Calculated properties

Experimentally, ZnS (F-43m) has a highest zone-centre phonon of 277 cm⁻¹ (Raman scattering at room temperature). According to r²SCAN+D3(BJ)-ATM, 10H-ZnS (remark: without LO-TO splitting) has a highest optical phonon frequency at Γ of 346 cm-1.